Computed values

1. LiCuInAlTe₄ [#82], under uniaxial strain of +1% in the [110] direction: DFT-r2SCAN lowest ω_opt(Γ) (< 0 if imaginary) 52.30 cm⁻¹, average electronic part of the relative permittivity 7.753, static refractive index n(0) averaged over directions 2.784
2. TiRuRhIn [#216]: PET-MAD-S 1.6 (machine-learned potential) lowest ω_opt(Γ) (< 0 if imaginary) 197.1 cm⁻¹
3. NbVAu₂ [#123]: optB88-vdW lowest ω_opt(Γ) (< 0 if imaginary) 72.96 cm⁻¹
4. In3Al2As3Bi2 [R3m]: PET-OMat-S+D3(BJ) (machine-learned potential) lowest ω_opt(Γ) (< 0 if imaginary) 21.18 cm⁻¹
5. CsTl2I3 [P-3m1]: WC lowest ω_opt(Γ) (< 0 if imaginary) 30.08 cm⁻¹
6. SiGe₇ [#115], at 8 GPa: DFT-HSE06 lowest ω_opt(Γ) (< 0 if imaginary) 68.70 cm⁻¹
7. GeO2 [Ima2], -1% uniaxial strain along [100]: DFT-r2SCAN lowest ω_opt(Γ) (< 0 if imaginary) 78.88 cm⁻¹, average electronic part of the relative permittivity 2.295, static refractive index n(0) averaged over directions 1.515 [measured: unstrained GeO2 (P42/mnm): electronic permittivity 4.1 (in the basal plane); unstrained GeO2 (amorphous): refractive index 1.606 (fused)]
8. Ta₃Mo₂ [#166]: DFT-HSE06 lowest ω_opt(Γ) (< 0 if imaginary) 139.1 cm⁻¹
9. LaCd2 [Fd-3m]: PET-OMat-S (machine-learned potential) lowest ω_opt(Γ) (< 0 if imaginary) 55.06 cm⁻¹
10. MoRu3RhAl3 [Amm2]: DFT-PBEsol lowest ω_opt(Γ) (< 0 if imaginary) 140.4 cm⁻¹, electron-phonon coupling parameter 0.165, electronic MFP λ_e (T = 300 K) 12.69 nm
11. InGa₂Al₃As₄Sb₂ [#8], under uniaxial strain of -1.5% in the [100] direction: DFT-PBEsol lowest ω_opt(Γ) (< 0 if imaginary) 37.80 cm⁻¹
12. Al2AuZn3 [R-3m]: MACE-MPA-0 (machine-learned potential) lowest ω_opt(Γ) (< 0 if imaginary) -71.40 cm⁻¹